First-principles data

Compound	Space group	System	Method	Remark	Result	lab value
MnGeO3	R3c	-	DFT (PBEsol)	-	maximum local spin moment 3.966 μB	MnGeO3 (orthopyroxene (enstatite type), Pbca): ordered moment = 4.27 μB (for Mn, 4.2 K, first Mn sublattice, neutron diffraction)
Bi2O3	P-3m1	-	PBE+D3(BJ)	-	volume 15.8 A^3/atom	Bi2O3 (P-421c): volume = 16.91 Å³/atom (diffraction)
tetragonal ZrO2	-	+1% [110] uniaxial strain	rigid-ion Morse (force field)	doubtful	strain-induced change in total energy 2.146 meV/atom; uniaxial stress (tension positive) 6.240 GPa	-
alpha-MoO3	-	-	WC	-	calculated bandgap energy 1.74 eV	band gap = 3.2 eV (orthorhombic alpha-MoO3)
MnRuPtPd	Pmmm, No. 47	keeping the MnFePtPd lattice	DFT (PBE)	doubtful	mean distance to the closest neighbouring atom 2.698 Å; Ru-site bond length averaged over the 12 nearest neighbours 2.738 Å	-
Ba2ZrPbO6	P4/mmm, No. 123	-	DFT (PBEsol)	-	volume 15.3 A^3/atom	-
PtAl2	Fm-3m	on the lattice of PtIn2	WC	-	electronic density of states near the Fermi level (within about 0.2 eV) 0.471 states/eV per atom; mean Fermi velocity ⟨vF⟩ 9.037 10⁵ m/s	-
WMo	Cmmm	+3% biaxial strain in the (010) plane	DFT (PBE)	without LO-TO splitting	highest phonon wavenumber at q = 0 (without LO–TO splitting) 221 1/cm	-
LiCa3MgB3N6	R-3m, No. 166	+2.4% biaxial strain parallel to (0001)	SevenNet-l3i5+D3(BJ) (machine-learned potential)	-	volume 12.0 A^3/atom	-
CuO	P42/mmc, No. 131	-	DFT (LDA)	-	volume 10.3 A^3/atom	CuO (C2/c): volume = 10.13 Å³/atom (diffraction)
InGaAlAs3	P3m1, No. 156	-	PBE0	-	calculated minimum direct band gap 1.664 eV	-
ordered Si0.5Sn0.5	Pmma, No. 51	-2.4% biaxial strain in (001), no Poisson relaxation	PET-MAD-S 1.6 (machine-learned potential)	without LO-TO splitting	highest phonon wavenumber at q = 0 (without LO–TO splitting) 467 1/cm	-
rock salt SrS	-	-	GW (G0W0@PBE)	-	calculated minimum direct band gap 4.656 eV	smallest direct gap = 4.83 eV (NaCl type, single crystal, 2 K, direct gap at X point)
HfTaSnS6	P3m1, No. 156	-	PBE+SOC	-	calculated bandgap energy 0.00 eV	-
rutile GeO2	-	-	DFT (r2SCAN)	-	formation energy per atom -1.86 eV/atom	formation enthalpy = -580.1 kJ/mol (298.15 K)
MgCdS2	P3m1	-	DFT (PBE)	-	volume 24.5 A^3/atom	-
Sc2AsPO8	I-4m2, No. 119	-	DFT (r2SCAN)	-	harmonic average of the effective mass of holes over crystal directions 3.023 m0	-
FePt3	P4/mmm, No. 123	P = 1.5 GPa	MEAM (force field)	-	volume 14.1 A^3/atom	FePt3 (Pm-3m) at ambient pressure: volume = 14.42 Å³/atom (diffraction)
MnFe2Ni2	P4/mmm	-	MEAM (force field)	-	B0 168 GPa	-
Li2HCl	R-3m, No. 166	uniaxial [1-100] strain of +3%, laterally clamped	DFT (PBEsol)	-	lowest optical-branch frequency at the BZ center (negative for an imaginary mode) 196.8 1/cm; average electronic part of the relative permittivity 3.472	-
perovskite KNiF3	-	+1.2% [110] uniaxial strain	PBE+U	doubtful	harmonic average of the effective mass of holes over crystal directions 6.240 m0	-
CoCu2Al2	R3m, No. 160	-	SevenNet-l3i5 (machine-learned potential)	-	volume 12.9 A^3/atom	-
HfZr3O8	Amm2	-1.5% biaxial strain in the (001) plane, other dimensions held	DFT (PBE)	-	effective mass of electrons 0.88 m0	-
NaSi2N3	Cmc21, No. 36	-	DFT (PBEsol)	-	lowest optical-branch frequency at the BZ center (negative for an imaginary mode) 196.2 1/cm; average electronic part of the relative permittivity 4.205; directionally averaged long-wavelength refractive index 2.051	-
Al4Sb3As	P-43m	-	MACE-MPA-0 (machine-learned potential)	-	lowest optical-branch frequency at the BZ center (negative for an imaginary mode) 70.63 1/cm	-
Ru2CoNiSi8	P2/m, No. 10	-	LAK	-	electronic density of states near the Fermi level (within about 0.4 eV) 0.360 states/eV per atom	-
Mg3Cd4HgS8	Pm	-	DFT (LDA)	-	formation energy per atom -0.94 eV/atom	-
AlN	-	sheet, +1.6% uniaxial strain along a shortest lattice vector	DFT (PBE)	-	conduction band minimum below the vacuum level 2.46 eV	-
ordered MgS0.4Se0.4Te0.2	I-4m2, No. 119	-	PBE+D3(BJ)	-	effective mass of electrons 0.19 m0	-
InGaAsBi	Pmm2, No. 25	-	DFT (PBE)	-	lowest optical-branch frequency at the BZ center (negative for an imaginary mode) 30.88 1/cm	-
V4AlC3 MAX phase	P63/mmc	+4.5% biaxial strain in the (0001) plane	DFT (PBE)	-	electronic density of states near the Fermi level (within about 0.4 eV) 0.577 states/eV per atom; strain-induced change in total energy 56.63 meV/atom; mean in-plane stress σ∥ (positive = tensile) 18.04 GPa	-
AlB2-type CrB2	P6/mmm, No. 191	P = 4 GPa	DFT (PBE)	-	c-axis unscreened plasma energy 6.356 eV; direction-averaged ρλ 6.302 10⁻¹⁶ Ω m²; ρ0λ within the basal plane 6.982 10⁻¹⁶ Ω m²; c-axis resistivity–mean free path product 5.274 10⁻¹⁶ Ω m²	-